First-principles data

PBEsol+SOC predicts that Co4AgAl5 in P4/mmm has a total magnetic moment per atom of 0.00 μ_B/atom.
HSE06 hybrid DFT gives HfCrRuAl in F-43m (+0.8% biaxial strain in the (111) plane) a calculated energy gap of 0.46 eV.
r2SCAN meta-GGA predicts that tetragonal intermetallic MgCdSc3Ag in I4/mmm, #139 ((110) biaxial strain, ε∥ = +2%, ε⊥ = 0) has a DOS near EF (about ±0.4 eV) of 0.895 states/eV per atom, a strain energy Es of 7.928 meV atom⁻¹ and an average in-plane stress (tensile positive) of 2.789 GPa.
DFT (PBEsol) predicts that monoclinic GeO4Si in C2, #5 has a conduction-band effective mass of 0.57 m_0.
PET-OMAD-S (machine-learned potential) predicts that SrY2Se4 in P2/m (remark: without LO-TO splitting) has an ω_max(Γ) of 217 cm⁻¹.
r2SCAN meta-GGA gives tetragonal intermetallic LaPtIn4Ga2 in P4/mmm, #123 (ε_biax = -1.5% in the (001) plane) a lattice strain perpendicular to the (001) planes of 1.447 %.
rev-vdW-DF2 gives orthorhombic BaAg2ZnSb (barium silver zinc antimonide) in Imm2, #44 a DOS near EF (about ±0.2 eV) of 0.334 states/eV per atom.
v2-sregTM predicts that rhombohedral NaCa3Ta4N8 (sodium calcium tantalum nitride) in R-3m, #166 (uniaxially strained by +1.5% along [11-20]) has a DOS near EF (about ±0.4 eV) of 0.311 states/eV per atom.
PBEsol+SOC gives tetragonal SrMnSb2 (strontium manganese antimonide) in P4/nmm, #129 a total magnetic moment per atom of 0.00 μ_B/atom.
HSE06 hybrid DFT gives monoclinic Pb3SnTe4 (lead tin telluride) in C2/m, #12 ((001) biaxial strain, ε∥ = +1%, ε⊥ = 0) a calculated lowest direct bandgap of 0.954 eV.
r2SCAN meta-GGA gives Tl2RuCl2Br4 in C2/m a highest spin magnetic moment among all atomic sites of 1.510 μ_B, a DOS near EF (about ±0.2 eV) of 0.179 states/eV per atom and a DOS spin polarization near EF of -99.77 %.
DFT (PBEsol) gives half-Heusler ErNiSb in F-43m a mean atomic volume of 20.4 A^3/atom. In the lab, it shows a volume of 20.55 Å³/atom (diffraction).